- vacancy-ordered double perovskite Cs2GeCl6 (Fm-3m): GGA-PBE static dielectric constant κ 6.3
- Janus SnSSe (P3m1): PBE+D3(BJ) (remark: doubtful) static dielectric constant κ 18.3
- antifluorite sodium telluride, +0.8% uniaxial strain along [111]: PW91 static dielectric constant κ 7.8
- KNa<sub>2</sub>AgO<sub>2</sub> (I4mm): GGA-PBEsol static dielectric constant κ 8.9
- ordered Sn<sub>0.5</sub>Ge<sub>0.25</sub>Si<sub>0.25</sub>O<sub>2</sub> (Cmm2): GGA-PBEsol static dielectric constant κ 14.4
- ordered Hg<sub>0.5</sub>Mg<sub>0.5</sub>S (P3m1), +1% uniaxial strain along [0001]: GGA-PBE (remark: doubtful) static dielectric constant κ 12.8
- SbOF (Pna21): PBE+D3(BJ) static dielectric constant κ 10.4
- CaZn<sub>3</sub>O<sub>4</sub> (Amm2): GGA-PBEsol (remark: doubtful) static dielectric constant κ 9.3
- KBeSb (P6<sub>3</sub>mc): GGA-PBEsol (remark: doubtful) static dielectric constant κ 10.9
- wurtzite magnesium oxide, +5.4% shear strain between [1-100] and [0001]: r2SCAN+D4 static dielectric constant κ 5.7 [measured: unstrained MgO (phase not stated): static permittivity = 10 (77 K, at 10 GHz)]
- HfO2 (P42/nmc), at 7.5 GPa: GGA-PBE (remark: doubtful) static dielectric constant κ 52.3 [measured: HfO2 (phase not stated) at ambient pressure: static permittivity = 25 (bulk value)]
- ordered W<sub>0.5</sub>Mo<sub>0.5</sub>S<sub>2</sub> (P-6m2), +0.5% biaxial strain in the (0001) plane: PBE+D3(BJ) static dielectric constant κ 12.3
- wurtzite magnesium telluride (P6<sub>3</sub>mc), -3% biaxial strain in the (0001) plane: GGA-PBEsol static dielectric constant κ 7.8 [measured: unstrained MgTe (β, wurtzite, P63mc): static permittivity = 6.1]
- AlBNP (P3m1), -3% biaxial strain in the (0001) plane: GGA-PBEsol (remark: doubtful) static dielectric constant κ 10.1
- stannite CuZn<sub>2</sub>GaS<sub>4</sub>, +1.5% uniaxial strain along [001], other dimensions held: GGA-PBEsol (remark: doubtful) static dielectric constant κ 10.1
- scandium nitride (P6<sub>3</sub>mc), on the lattice of GaN: GGA-PBE static dielectric constant κ 11.3 [measured: ScN (Fm-3m): static permittivity = 29.5 (film, spectroscopic ellipsometry)]
- AlI<sub>3</sub>O<sub>9</sub> (P6<sub>3</sub>): r²SCAN static dielectric constant κ 7.7
- SiPN<sub>3</sub> (Amm2): r²SCAN static dielectric constant κ 8.6
- GaAl5P6 (P3m1), on the lattice of GaAl5As6: GGA-PBE static dielectric constant κ 12.1
- ScCu<sub>2</sub>GaO<sub>4</sub> (P-3m1), +1.6% uniaxial strain along [0001]: GGA-PBEsol static dielectric constant κ 12.2
- Ba<sub>2</sub>F<sub>2</sub>ClI (P4mm), +1% uniaxial strain along [110], other dimensions held: GGA-PBEsol static dielectric constant κ 9.3
- ordered In<sub>0.5</sub>Ga<sub>0.5</sub>AlO<sub>3</sub> (R3): GGA-PBE static dielectric constant κ 14.0
- β-silicon nitride, started as P63/m: GGA-PBE static dielectric constant κ 8.2 [measured: static permittivity = 7.9 (β, ceramic, 298 K)]
- SrMgGe (F-43m): GGA-PBEsol (remark: doubtful) static dielectric constant κ 18.5